DFT results

We ran PBE on AlPt2Li [#225] and found that its cell volume per atom is 14 A^3/atom.

We ran r2SCAN on Ag2Ba [#191] and found that its formation energy is -0.3 eV/atom.

When Rh2Nb [#62] is calculated with PBE, the magnetic moment per atom is 0.0 μB/atom.

We ran HSE06 on tetragonal rutile tin dioxide and found that its theoretical electronic band gap is 2.8 eV. When it is measured, the band gap is 3.6 eV (n-type).

We ran r2SCAN on Ac2LaO3Br3 [#12] and found that its cell volume per atom is 23 A^3/atom.

When MoH2 [P63mc] is calculated with r²SCAN+rVV10, the formation energy is 0.0 eV/atom.

When RbVO2(IO3)2 [P-1] is calculated with r2SCAN, the magnetic moment per atom is 0.0 μB/atom.

We ran PBEsol on Ru6ZrP4 [#187] and found that its formation energy is -0.8 eV/atom.

When Cu4SrAs2 [#166] is calculated with PBE, the calculated density is 6.75 g cm⁻³, the E_hull (compound itself excluded from the hull) is 34 meV per atom, the E_coh is 3.44 eV/atom and the total DOS at the Fermi energy is 0.23 per eV per atom.

When the (0001) surface plane of AuLaGe [#186] is calculated with PBE, the surface energy per unit area is 1.1 J/m².

When the 4H polytype of SiC containing 10^19.85 Al dopant atoms/cm³ after growth at 1800 °C with anion share 1 is calculated with VASP (PBEsol with hybrid band edges) (remark: in holes, at the solubility limit), the log10 of the maximum achievable doping in cm⁻³ is 17.36.

When Ni2TbGe2 [#139] is calculated with r2SCAN (remark: 4f moments left out), the magnetic moment per atom is 0.0 μB/atom.

We ran PBE on the (0001) surface plane of Sc2Pa2CsAs5 [#166] and found that its surface energy per unit area is 0.3 J/m².

We ran r²SCAN+rVV10 on PaTh2O5Te [#129] (remark: the magnetic order is undecided) and found that its magnetic moment per atom is 0.1 μB/atom.

When the (100) surface of antiperovskite La3InO [Pm-3m] is calculated with r²SCAN+rVV10, the surface energy per unit area is 1.1 J/m².

When PbMgLi2 [#216] is calculated with r2SCAN, the magnetic moment per atom is 0.0 μB/atom.

We ran HSE06 on Ti2Al3LiO9 [#12] and found that its theoretical electronic band gap is 4.0 eV.

When Ba8Ge8H3 [#6] is calculated with r²SCAN+rVV10, the calculated density is 5.22 g cm⁻³, the E_hull (compound itself excluded from the hull) is 10 meV per atom, the E_coh is 3.71 eV/atom and the total DOS at the Fermi energy is 0.35 per eV per atom.

We ran our DFT code (LDA, charged gate) on H|Ge2Si1|H at −0.5% strain with 5×10¹² electrons per cm² and found that its electric-field-induced band gap shift is 23 meV, its gate voltage V_g is 1.18 V and its capacitive effective thickness is 1.94 nm.

When PtCa2 [#225] is calculated with PBE, the calculated density is 5.35 g cm⁻³, the E_coh is 3.87 eV/atom and the total DOS at the Fermi energy is 0.28 per eV per atom.

We ran LDA on CoWP [#62] (compare: mixture) and found that its V_LDA is 11.62 A^3/atom and its LDA formation energy is -0.602 eV/atom.

We ran r²SCAN+rVV10 on Ca4Bi2Se [Pbam] and found that its cell volume per atom is 33 A^3/atom.

We ran HSE06, with the vacuum from r²SCAN+rVV10 on the (0001) surface of K3Cu3As2 [R-3m] and found that its HSE06 ionisation potential (IP) for the lowest-energy facet is 2.76 eV and its HSE06 electron affinity is 0.70 eV.

We ran VASP (PBEsol with hybrid band edges) on Cu2O, doped with 10^17.41 cm⁻³ Li and 10^19.2 cm⁻³ F, grown at 1100 °C with anion share 1 and 10^0 bar of hydrogen, annealed at 490 °C (remark: hydrogen from H2 or its compound with the anion, whichever gives it the lower chemical potential) and found that its thermal ionisation energy of the acceptor is 0.145 eV.

We ran RPBE on the (112) surface plane of NiNdSi [#109] and found that its hydrogen adsorption energy calculated with the RPBE functional is -0.67 eV, its nitrogen adsorption energy calculated with the RPBE functional is -0.78 eV and its hydrogen adsorption energy minus nitrogen adsorption energy calculated with the RPBE functional is 0.10 eV.

When magnesium thioaluminate [#160] is calculated with r2SCAN, the cell volume per atom is 19 A^3/atom. Experiment gives MgAl2S4 (Pnma) a volume of 19.10 Å³/atom (diffraction).

We ran r2SCAN on the (010) surface plane of lanthanum nitride [#44] and found that its valence band maximum below the vacuum level is 2.9 eV.

When Si impurity in Al at 155 °C and +0.7 GPa is calculated with PBEsol (remark: positive pressure is hydrostatic tension), the binding energy of the vacancy–solute complex is 0.0610 eV, the solute relaxation volume Ω_rel is -2.75 Å^3 and the ν_0 is 2.34 THz.

When Ba in a 6 nm thick Ga24In12N36 layer is calculated with HSE06 configuration-coordinate curves, with band edges from PBE+U shifted to HSE06, the barrier to non-radiative electron capture is 0.109 eV.

We ran r²SCAN+rVV10 on BaSeS [C2/m] and found that its cell volume per atom is 30 A^3/atom.

When Mg–V_O pair (threefold O site) in polar-phase HfO2 for Δμ(O) = −4.5 eV is calculated with VASP (PBEsol, Makov-Payne), the first-electron thermal trap depth below the CBM is 1.06 eV, the optical trap depth of the first electron is 2.10 eV and the binding energy is 1.67 eV.

When the (0001) surface plane of Cu2ThSb2 [#164] is calculated with r²SCAN+rVV10, the E_vac − E_F is 5.0 eV.